Task: estimate the GFN1-xTB (tight binding) result for GeSi3 (R3m).
Answer: compression modulus 81 GPa

Q: What does LDA give for ordered Mg0.5Zn0.5Ge2O5 (Amm2)?
A: The calculated energy band gap is 1.8 eV.

Task: estimate the PBE+D3(BJ) result for ordered Ge0.5Si2.5N4 (Pm) (remark: doubtful: it includes the strain energy of another functional's geometry).
Answer: ΔH_f -1.0 eV/atom

Task: estimate the PBE result for zinc-blende ZnSe (F-43m) (-4.5% biaxial strain in the (001) plane) (remark: without LO-TO splitting).
Answer: highest optical phonon frequency at Γ 213 cm^-1
In the lab, unstrained ZnSe (zinc blende, F-43m) shows a highest zone-centre phonon of 205 cm⁻¹ (powder, 300 K, Raman scattering).

Q: What does PBEsol give for ordered In0.5Al0.5Te (R-3m) (uniaxial strain ∥ [11-20]: -2.4%)?
A: The calculated energy band gap is 0.0 eV.

Q: What does PBE give for VNbS4 (P2/m) (remark: doubtful: it includes the strain energy of another functional's geometry)?
A: The ΔE relative to Cmmm is -7.58 meV/atom.

Task: estimate the PBE result for vanadium nitride (VN) (Fm-3m) (in the unit cell of NbN) (remark: doubtful).
Answer: spin polarisation of the electronic states near the Fermi level 56.76 %

Q: What does PBE give for Sc4GeO8 (C2/m)?
A: The theoretical density is 3.942 g/cm^3, the average distance from each atom to its closest neighbor is 1.990 Å, the lattice parameter a is 12.27 Å, the cell parameter along the b axis is 3.124 Å, the c-axis length is 10.03 Å and the β angle of the conventional unit cell is 123.5 °.